Computed values

| Crystal | Symmetry | experimental value | Functional | Optical anisotropy Δn | Refr. index |
|---|---|---|---|---|---|
| PbTiO3 | Cmcm | PbTiO3 (P4mm): refractive index 2.668 (ceramic, at 633 nm) | HSE06, of the electrons alone, at long wavelengths | 0.182 | 2.140 |
| hexagonal GeTe | P63mc, #186 | GeTe (R3m): refractive index 6 (polycrystal, 298 K, zero-frequency limit, electronic part only) | HSE06+D3, of the electrons alone, at long wavelengths | 0.822 | 2.887 |
| Pb5Po3Se2 | R-3m | - | r2SCAN, of the electrons alone, at long wavelengths | 0.147 | 5.146 |
| NaAlS2 | I-42d | - | r2SCAN, of the electrons alone, at long wavelengths | 0.003 | 1.950 |
| tetragonal YOBr | P4/nmm, #129 | - | r2SCAN, of the electrons alone, at long wavelengths | 0.149 | 1.971 |
| wolframite-type MgMoO4 | - | MgMoO4 (C2/m): refractive index 1.84 (powder, at 589 nm, greatest principal value, grain immersion in white light) | HSE06, of the electrons alone, at long wavelengths | 0.220 | 2.043 |
| cubic Cs2TlInF6 | Fm-3m, #225 | - | HSE06, of the electrons alone, at long wavelengths | 0.000 | 1.540 |
| orthorhombic NaBeF3 | C2221, #20 | - | r2SCAN, of the electrons alone, at long wavelengths | 0.004 | 1.363 |
| zinc-blende LiI | F-43m | LiI (Fm-3m): refractive index 1.96 (at 470 nm, Eu-activated) | r2SCAN, of the electrons alone, at long wavelengths | 0.000 | 1.751 |
| ReTeS | F-43m | - | r2SCAN, of the electrons alone, at long wavelengths | 0.000 | 3.935 |
| defect chalcopyrite CdIn2Te4 | - | - | r2SCAN, of the electrons alone, at long wavelengths | 0.008 | 2.909 |
| PbI2 | Pnma | PbI2 (P-3m1): refractive index 2.7 | r2SCAN, of the electrons alone | 0.148 | 2.589 |
| rhombohedral LiAsF6 | R-3, #148 | - | r2SCAN, of the electrons alone, at long wavelengths | 0.000 | 1.428 |
| monoclinic Na2(H2O2)2(O2) | C2/m, #12 | - | HSE06, of the electrons alone, at long wavelengths | 0.033 | 1.372 |
| Cs2MoSe4 | Pnma | - | r2SCAN, of the electrons alone, at long wavelengths | 0.075 | 2.187 |
| rhombohedral MgSiF6 | R-3, #148 | - | r2SCAN, of the electrons alone, at long wavelengths | 0.002 | 1.387 |